DFT results

crystal	space group	system	method	result	experiment
Cr2CH2	P-3m1	-	r2SCAN+rVV10	maximum atomic magnetic moment μ_max 1.83 Bohr magnetons; magnetisation μ_0M 0.00 T; magnitude of the spin polarization at the Fermi level 0.0 %; FM stabilisation energy against the most favourable competing order -33 meV per magnetic atom	-
PdRb2P2	Cmcm	-	hybrid DFT (HSE06)	calculated electronic band gap 1.77 eV	-
BeEuSi2N4	P-62c	-	DFT (r2SCAN)	calculated smallest valence-to-conduction band separation at the same k-point 1.03 eV	-
Mg5BaSb4	I-4m2	-	hybrid DFT (HSE06)	calculated electronic band gap 1.22 eV	-
FeO(OH) (iron(III) oxide-hydroxide)	R3m	-	r2SCAN+rVV10	D_calc 3.99 g/cm3; formation energy with respect to competing phases 67 meV per atom; E_coh 4.66 eV atom⁻¹	FeO(OH) (phase not stated): density 4.37 g/cm³
Zr3O4TeS	P4mm	-	r2SCAN+rVV10	D_calc 6.20 g/cm3; formation energy with respect to competing phases 26 meV per atom; E_coh 6.88 eV atom⁻¹	-
alpha-Bi2Pd	-	-	DFT (r2SCAN)	V/N 25.7 Å^3/atom	volume 24.95 Å³/atom (diffraction)
Cr2MnSe4	Fd-3m	-	r2SCAN+rVV10	total magnetic moment per atom 1.57 μB/atom	-
Fe2BaS3	Cmcm	-	r2SCAN+rVV10	calculated electronic band gap 1.08 eV	band gap 0.16 eV (Arrhenius fit of resistivity)
Ce3La4O10Te2	I4/mmm	-	DFT (PBE)	D_calc 6.71 g/cm3; formation energy with respect to competing phases 28 meV per atom; E_coh 6.66 eV atom⁻¹	-
Y2LaGe6	P-4m2	compare: mixture	DFT (PBEsol)	PBEsol equilibrium volume 21.26 Å^3/atom; PBEsol formation enthalpy ΔH_f at 0 K -0.700 eV atom⁻¹	-
CeIrSi2	Cmcm	-	DFT (PBE)	total magnetic moment per atom 0.00 μB/atom	-